Calculations on cubic CaHe2TiF6 (Fm-3m) (fixed CaHe2ZrF6 cell) with HSE yield a calculated energy band gap of 6.84 eV. With vdW-DF2, we obtain for trigonal HfSnS3Te (P3m1) a calculated energy band gap of 0.00 eV. With TASK, we obtain for tetragonal GeSi2 (I4_1/amd) (under 0.5 GPa pressure) a calculated energy band gap of 0.87 eV. Calculations on monoclinic SrCa4CdTe6 (C2/m) with rev-vdW-DF2 yield a calculated energy band gap of 1.23 eV. Calculations on tetragonal Sr3Sc2O5S (P4/mmm) (+0.75% biaxial strain parallel to (001)) with HSE yield a calculated energy band gap of 4.69 eV. Calculations on hexagonal Ti3Co2Ir3 (P-62m) (uniaxially strained by -1.2% along [0001]) with MS-PBEl yield a calculated energy band gap of 0.00 eV. With PBEsol+DMFT, we obtain for AuRhTe2 (R-3m) a calculated energy band gap of 0.00 eV. With HSE, we obtain for trigonal Cd3HgBi4As4 (P3m1) a calculated energy band gap of 0.00 eV. With DD-r²SCANH, we obtain for magnesite (MgCO3) (R-3c) (at 15 GPa) a calculated energy band gap of 9.53 eV. With HSE06+D3(BJ), we obtain for rhombohedral NbO2 (R3m) a calculated energy band gap of 0.00 eV. In the lab, NbO2 (I41/a) shows a band gap of 0.88 eV. Calculations on monoclinic HfCl2IBr (Pc) with LDA yield a calculated energy band gap of 2.71 eV. Calculations on monoclinic Sc2Ti2O7 (C2/m) with r²SCAN yield a calculated energy band gap of 4.19 eV. Calculations on orthorhombic Ba2CoIr3As4 (C222) with r²SCAN yield a calculated energy band gap of 0.00 eV. With HSE, we obtain for KTaO3 (Pm-3m) (+1.5% uniaxial strain along [110], other dimensions held) a calculated energy band gap of 3.42 eV. As measured, unstrained KTaO3 (Pm-3m) has a band gap of 3.5 eV (powder, diffuse reflectance). With AM05, we obtain for LaSF (R-3m) a calculated energy band gap of 2.80 eV. Experiment gives LaSF (tetragonal, PbFCl type, P4/nmm) an optical gap of 3.0 eV (diffuse reflectance). Calculations on monoclinic H2CdO2 (Cm) (+1% biaxial strain parallel to (001)) with evGW@r²SCAN yield a calculated energy band gap of 4.54 eV. When H2CdO2 (P-3m1) is measured, the band gap is 4.45 eV (nanostructure, 40 nm, optical absorption). With HSE, we obtain for rhombohedral ordered ZnSe0.25Te0.75 (R-3m) (fixed Sn4SeTe3 cell) a calculated energy band gap of 0.00 eV. With HISS, we obtain for rhombohedral La2VNiO6 (R-3) (remark: not the ground state; doubtful) a calculated energy band gap of 4.01 eV. Calculations on ScCo4Au (F-43m) with HSE yield a calculated energy band gap of 0.00 eV. With BLYP, we obtain for tetragonal TaIr2Cu (I4/mmm) ((001)-plane biaxial strain: +1.6%, cell clamped out of plane) a calculated energy band gap of 0.00 eV. With GGA-PBEsol, we obtain for In5Al2P4As3 (R3m) (+0.8% biaxial strain in the (0001) plane) a calculated energy band gap of 0.46 eV. With r²SCAN, we obtain for orthorhombic TiSiO4 (Cmmm) a calculated energy band gap of 1.49 eV. With HISS, we obtain for In3BN3P (P3m1) (-2% biaxial strain in the (11-20) plane) a calculated energy band gap of 0.85 eV. With HSE, we obtain for KCaBi (P4/nmm) a calculated energy band gap of 1.41 eV.